Calculations on a tetragonal IrRu(110) slab (space group P4/mmm, no. 123) (slab thickness = 5.7 Å) with PBE (remark: doubtful: it includes the strain energy of another functional's geometry) yield a surface energy γ of 3.2 J/m².

Calculations on KVH3 (space group Pm-3m) with mBJ yield a maximum site-projected spin moment of 2.624 Bohr magnetons.

With PBEsol, we obtain for cubic C₂Fe₆HgZn (space group Fm3̄m, no. 225) a density of states within about 0.4 eV of the Fermi energy of 0.961 states/eV per atom, a spin polarisation in the vicinity of the Fermi level of -42.20 % and a maximum site-projected spin moment of 1.532 Bohr magnetons.

With AM05, we obtain for a neutral vacant Al site (next to 8 Al, 3 Ti and 1 W) in monoclinic Al₆TiW (space group C2/m, no. 12) (24-atom supercell, referenced to the pure elements) (remark: doubtful: it includes the strain energy of another functional's geometry) a defect formation energy of 2.5 eV.

With MACE-MPA-0 (machine-learned potential), we obtain for monoclinic GeMgO₃ (space group C2/m, no. 12) a volume per atom of 10 Å^3/atom. When GeMgO3 (C2/c) is measured, the volume is 10.88 Å³/atom (293 K, diffraction).

Calculations on vanadium-site Nb in orthorhombic Si₄TaTi₂V (space group Pmm2, no. 25) (1 out of 4) with PBE yield a density of states within about 0.4 eV of the Fermi energy of 0.568 states/eV per atom.

Calculations on the (11-20) surface of Pb2TeS (space group R-3m) (4.4 Å film) with HSE06 yield an electron affinity χ of 3.1 eV.

Calculations on the (0001) surface of Rh2O3 (space group R-3c) (6.9 Å film) with optB88-vdW yield an electron affinity χ of 4.8 eV.